With DFT (LDA), we obtain for monoclinic Ga6SSe5 (Cm) a calculated VBM–CBM gap of 0.76 eV.
Experimentally, Hf3S5Se (alloy, P-3m1) has a band gap of 1.73 eV (300 K, optical absorption edge). With r²SCAN+rVV10, we obtain for Hf3S5Se (Cm) a calculated VBM–CBM gap of 1.25 eV.
Calculations on cubic AgLu2Sn (Fm-3m) (lattice parameters set to Y2AgSn values) with DFT (LDA) yield a calculated VBM–CBM gap of 0.00 eV.
Calculations on rhombohedral BBrCd2ClCsO3 (R3) with hybrid DFT (HSE06) yield a calculated VBM–CBM gap of 4.14 eV.